crystal & symmetry & system & theory & remark & result & experimental value \\
\hline
EuGe2-type CaSi$_2$ & - & (11-20) face, 3.9 Å film & GGA-PBEsol & - & work function Φ 4.15 eV & - \\
CoAuSi$_2$ & Pmn2$_1$ & - & r²SCAN & - & N(E) within ~0.4 eV of E$_F$ 0.358 states/eV per atom & - \\
ordered Pt$_2$Ge$_{0.5}$Si$_{0.5}$ & C2/m & (100) face, 13.3 Å film & r²SCAN+SOC & doubtful: it includes the strain energy of another functional's geometry & surface energy σ 1.28 J m-2 & - \\
rock-salt CdSe & - & (001) face, 17.2 Å film & GGA-PBE & - & work function Φ 5.10 eV & - \\
L12 Pd$_3$Fe & Pm-3m & - & LDA (VWN) & - & N(E) within ~0.4 eV of E$_F$ 1.088 states/eV per atom; spin polarization near the Fermi level -44.80 %; maximum atom-resolved spin moment 3.263 μ_B & ordered moment = 3 μB (for Fe, atomically ordered, neutron diffraction) \\
Pt4SeS3Te4 & - & sheet & r²SCAN & doubtful & hole effective mass (harmonic mean over directions) 1.774 m0 & - \\
MgNb$_2$O$_6$ & P-42$_1$m & (100) face, 9.5 Å film & GGA-PBE & - & theoretical bandgap energy 3.11 eV & bulk MgNb2O6 (Pbcn): optical gap = 4.2 eV (single crystal, 15 K, optical absorption edge) \\
alpha-NaFeO2-type SrHfN$_2$ & R-3m & - & RPBE & - & theoretical width of the largest electronic gap close to E$_F$ 0.289 eV; theoretical gap between the highest occupied and lowest unoccupied levels 0.289 eV & - \\
Ti$_2$Sb & I4/mmm & (001) face, 7.4 Å film & GGA-PBE & - & N(E) within ~0.2 eV of E$_F$ 1.121 states/eV per atom & - \\
Ag$_2$CuSn & Pmm2 & Au$_\text{Cu}$, 12.5% Au & DFT-LDA & - & N(E) within ~0.4 eV of E$_F$ 0.267 states/eV per atom & - \\
CoNiGeSi & P2$_1$ & - & PW91 & - & N(E) within ~0.2 eV of E$_F$ 0.444 states/eV per atom & - \\
chalcopyrite BeSiAs2 & I-42d & (110) surface, 7.5 Å film & WC & - & EA 4.74 eV & - \\
r-TiAl$_2$ & - & (001) face, 6.1 Å film & vdW-DF-cx & doubtful & N(E) within ~0.2 eV of E$_F$ 0.425 states/eV per atom & - \\
Ag$_2$GeS$_3$ & Cmc2$_1$ & (100) face, 17.5 Å film & HSE06@PBE & - & theoretical E$_g$^dir 1.927 eV & bulk Ag2GeS3 (Cmc21): smallest direct gap = 2.13 eV (powder, UV-vis diffuse reflectance) \\
PdAuSn$_8$ & - & thin (010)-oriented layer, about 12 Å thick (on the ordered crystal's own axes), with In for the outermost Sn & r²SCAN & - & work function Φ 4.07 eV & - \\
In$_2$GaAlAsP$_3$ & Pmm2 & - & PBE+D3 & - & mixing energy relative to In$_2$GaAlAs$_4$ and In$_2$GaAlP$_4$ in the Pmm2 structure 9.107 meV/atom & - \\